Computed values

According to PBEsol, wurtzite GaSb in P63mc (+0.5% biaxial strain in the (0001) plane) has a lowest q = 0 optical phonon frequency ν_opt (minus sign if imaginary) of 37.95 1/cm.
According to HSE06@PBE, 3R-moly disulfide has a theoretical energy gap of 1.24 eV.
Experimentally, unstrained GaN (zincblende, F-43m) has a band gap of 3.3 eV (0 K). At the HSE06@PBE level, zinc blende gallium mononitride in No. 216 (+1.5% strain applied along the [111] axis) shows a theoretical energy gap of 2.63 eV.
At the PET-OMat-S (machine-learned potential) level, tetragonal ZrNbCN in No. 123 (+0.5% (001) biaxial strain) shows an E_strain of 1.069 meV per atom and an average of the two in-plane principal stresses (tension taken as positive) of 2.852 GPa.
According to rev-vdW-DF2, 2H-tungsten(IV) telluride in No. 194 (+1.5% (0001) biaxial strain) (remark: doubtful) has a me* of 0.46 mₑ.
Measurements on La2O3 (P-3m1) find a band gap of 6.0 eV (approximate). At the GW (G0W0@PBE) level, A-lanthanum sesquioxide shows a theoretical energy gap of 5.19 eV.
In the lab, PbTiO3 (P4mm) shows a volume of 12.68 Å³/atom (298 K, diffraction). According to PBE+U, cubic lead(II) titanate in No. 221 has a V/N of 12.8 Å3/atom.
According to PBEsol, hexagonal MnNiP in No. 189 has a near-Fermi-level density of states (DOS, window half-width ≈ 0.2 eV) of 0.614 states/eV per atom, an electron spin polarization in an energy window around EF of -65.69 % and a maximum site-projected spin moment of 2.255 Bohr magnetons.
According to r2SCAN+D3(BJ), rhombohedral NbSTe in No. 160 (in the unit cell of ReSTe) has a near-Fermi-level density of states (DOS, window half-width ≈ 0.2 eV) of 1.608 states/eV per atom and a mean Fermi velocity ⟨vF⟩ of 1.458 10⁵ m/s.
At the PBE level, tetragonal TbNiGaSi in No. 141 shows a formation enthalpy of -0.71 eV/atom.
At the LDA level, a sheet of ZrTiSn2S8 (+1.5% biaxial strain in its plane) shows an E_strain of 4.590 meV per atom and an avg. in-plane σ2D (tension > 0) of 1.253 N/m.
At the PET-MAD-S 1.6 (machine-learned potential) level, trigonal MgZn3S4 in No. 156 (-3.6% strain applied along the [0001] axis) shows a V/N of 20.0 Å3/atom.